| crystal | space group | system | experiment | theory | remark | result |
|---|---|---|---|---|---|---|
| lutetium gallium aluminum sulfide LuGa$_2$AlS$_6$ | R3, rhombohedral | (0001) in-plane biaxial strain of +3% | - | DFT-PBEsol | doubtful | energy relative to the unstrained cell 17.14 meV/atom |
| 4H-ZnS | - | P63mc configuration 1 prior to optimization | volume 19.81 Å³/atom (4-layer polytype, diffraction) | PET-OMAD-S (machine-learned potential) | - | volume 19.2 Å³ per atom |
| Mg2 S1 Se1 | R-3m, rhombohedral | (11-20) in-plane biaxial strain of -2.4% | - | mBJ | - | hole mass (harmonic mean over directions) 0.495 m_e |
| barium manganese chromium oxide Ba$_2$MnCrO$_6$ | P4/mmm, tetragonal | - | - | AM05+U | not the ground state | density of states within about 0.2 eV of the Fermi level 0.402 states/eV per atom; spin polarisation near the Fermi level 97.41 %; largest spin moment on one atom 3.342 μB |
| C2 Ge1 Sc4 | R3m, rhombohedral | - | - | DFT (LDA) | - | density of states within about 0.2 eV of the Fermi level 0.500 states/eV per atom |
| C1 Cr1 Nb1 Si1 | R3m, rhombohedral | (0001) in-plane biaxial strain of -0.8% | - | DFT-PBEsol | - | lattice constant a 2.946 Å; lattice constant c 19.29 Å; density 6.358 g/cm³; mean distance to the nearest neighbour 2.159 Å; shortest distance from C to its first shell of neighbours 1.938 Å; longest distance from C to its first shell of neighbours 2.165 Å |
| Mn-Cr-Ti compound MnCrTi$_2$ | Fm-3m, cubic | - | - | DFT (LDA) | - | elastic constant C44 21.80 GPa; Poisson's ratio (Hill average) 0.413; longitudinal speed of sound in a polycrystal 6.080 km/s; transverse speed of sound in a polycrystal 2.345 km/s; elastic Debye temperature 340.2 K |
| zinc tin oxide ZnSn$_3$O$_4$ | P4mm, tetragonal | 6 GPa | - | PBE+D3(BJ) | - | volume 14.8 Å³ per atom |
| In3AlN4 | P3m1 | - | - | SevenNet-l3i5 (machine-learned potential) | - | shear modulus (Hill average) 57.74 GPa; Young's modulus (Hill average) 152.2 GPa; elastic constant C11 220.7 GPa; elastic constant C12 107.2 GPa; elastic constant C13 86.82 GPa; elastic constant C33 248.3 GPa |
| Se3 Te5 V4 | P3m1, trigonal | - | - | DFT (LDA) | doubtful: it includes the strain energy of another functional's geometry | energy of formation -0.43 eV per atom |
| RuNbO4 | Cmmm | - | - | PET-OMat-S (machine-learned potential) | - | shear modulus (Hill average) 78.61 GPa; Young's modulus (Hill average) 210.3 GPa |
| Hg8 S5 Se3 | P3m1, trigonal | uniaxially strained by +1.6% along [0001] | - | DFT-PBEsol | - | volume 27.0 Å³ per atom |
| Hf1 O8 Si2 Sn1 | Imm2, orthorhombic | - | - | mBJ | - | theoretical band gap 4.73 eV |
| titanium oxide Ti$_2$O$_3$ | R-3c, rhombohedral | lattice parameters set to In$_2$O$_3$ values | - | DFT-PBEsol | doubtful | density of states within about 0.2 eV of the Fermi level 0.172 states/eV per atom |
| O4 Si1 Ti1 | Cmmm, orthorhombic | - | - | rigid-ion Morse (force field) | without LO-TO splitting | top optical phonon 953 cm⁻¹ |
| hafnium molybdenum iridium oxide HfMo$_2$IrO$_8$ | C2/m, monoclinic | - | - | DFT-PBE | - | density of states within about 0.4 eV of the Fermi level 0.352 states/eV per atom; spin polarisation near the Fermi level 66.28 % |